DFT results

compound & space group & case & measured & functional & remark & volume [Å³ per atom] \\
\hline
NbVO$_5$ & Ama2, no. 40 & - & - & SevenNet-0 (machine-learned potential) & - & 21 \\
MgZrN2 & R-3m & - & - & vdW-DF-C09 & - & 11 \\
Al$_4$P$_3$As & R3m, no. 160 & - & - & GFN1-xTB (tight binding) & - & 21 \\
AlRhPdZn & Imm2 & - & - & r2SCAN & - & 14 \\
Mn$_2$CoSn & F-43m, no. 216 & - & - & HSE06 & - & 15 \\
BaAl$_2$Se$_2$Te$_2$ & Cccm, no. 66 & +2% uniaxial deformation along [100] & - & PBEsol & - & 32 \\
BaO2 & C2/m & - & BaO2 (I4/mmm): volume = 16.33 Å³/atom (diffraction) & BEEF-vdW & - & 17 \\
Li$_2$CdPbO$_4$ & I-42m, no. 121 & - & - & SevenNet-0 (machine-learned potential) & doubtful: it relaxed to a cell whose proportions differ from the given one's by over 8% & 14 \\
Ru$_4$GeSi & P4/mmm, no. 123 & - & - & HISS & - & 15 \\
KSc$_2$BiO$_6$ & R3, no. 146 & at a pressure of 8 GPa & - & PET-MAD-S 1.6 (machine-learned potential) & - & 13 \\
Sr$_2$CdSb$_2$ & Cmc2$_1$, no. 36 & -1% uniaxial deformation along [001] & - & AM05 & - & 33 \\
KGeO6I & P312 & +2.4% uniaxial strain along [1-100] & - & MACE-MPA-0 (machine-learned potential) & - & 16 \\